Calculated properties

Crystal & Space group & experiment & Theory & Theoretical E_g [eV] \\
\hline
BiGaTe & Pnma & - & r²SCAN+rVV10 & 0.79 \\
Ag1 Ba2 O3 & Immm, no. 71 & - & r²SCAN & 0.20 \\
Ba24 Mo7 O48 Zr1 & P1, no. 1 & - & HSE06 & 2.08 \\
InSb2S4I & C2/m & - & HSE06+D3 & 1.20 \\
ZnAlSbTe & R3m & - & G0W0 with spin-orbit coupling & 2.07 \\
Ca1 La2 O6 Sn1 & R-3, no. 148 & - & HSE06 & 5.79 \\
Ba2 Mn1 O6 Ti1 & R-3m, no. 166 & - & r²SCAN+U & 1.92 \\
In6 O12 W1 & R-3, no. 148 & - & DD-r²SCANH with spin-orbit coupling & 4.45 \\
Cu1 Ni1 Sc1 & Cmcm, no. 63 & - & r²SCAN & 0.00 \\
Al1 Br48 Sb15 & Cm, no. 8 & - & HSE06+D3 & 3.24 \\
Ba3 I7 Tl1 & Cmcm, no. 63 & - & HSE06 & 4.21 \\
Fe(C2H2N9)2·4H2O & P21/c, no. 14 & - & HSE06 & 3.47 \\
α-barium aluminum pentafluoride & - & - & HSE06 & 10.01 \\
5H-BaVO3 & - & - & r²SCAN & 0.11 \\
Se1 Si2 & Cmcm, no. 63 & - & HSE06 with spin-orbit coupling & 0.49 \\
Cd24Be7SnSe32 & P-43m & - & HSE06 & 1.08 \\
Ga1 Ge1 In1 S1 & I212121, no. 24 & - & HSE06 & 0.91 \\
Al1 Ba1 In1 Se4 & P4/nbm, no. 125 & - & DD-RSH-CAM with spin-orbit coupling & 3.10 \\
Ag16 Au1 Cd7 O32 Si8 & P1, no. 1 & - & HSE06 & 0.81 \\
Cd2 Ge1 S4 & I-42m, no. 121 & - & HSE06 & 3.00 \\
Mg1 O3 Zn2 & Immm, no. 71 & Mg1 O3 Zn2 (alloy, P63mc): band gap 3.99 eV (film, optical transmission) & HSE06 & 3.55 \\
aluminium antimonate & Cmmm, no. 65 & - & r²SCAN & 2.70 \\
Bi3 O7 Ta1 & P-1, no. 2 & - & HSE06 & 3.73 \\
Ga4 La2 O9 & Pbam, no. 55 & - & DD-RSH-CAM with spin-orbit coupling & 5.90 \\
Be7 Cd24 Mg1 Se32 & P-43m, no. 215 & - & r²SCAN+rVV10 & 1.59 \\
Cd2 Cu1 Ga1 Te4 & I-42m, no. 121 & - & DD-RSH-CAM with spin-orbit coupling & 1.58 \\
magnesium zirconium trioxide & R-3, no. 148 & - & HSE06 & 6.21 \\
Bi1 Ge3 Li1 Te5 & R3m, no. 160 & - & r²SCAN+rVV10 & 0.92 \\
LaGeS3 & P21/c & - & an optimally tuned hybrid with spin-orbit coupling & 3.22 \\
Ca6 Ga1 N5 & P63/mcm, no. 193 & - & HSE06 & 1.61 \\
trigonal Na4Ti5O12 & - & - & HSE06 & 4.21 \\
Li32 Mo1 O64 Ta31 & Cm, no. 8 & - & HSE06 & 2.00 \\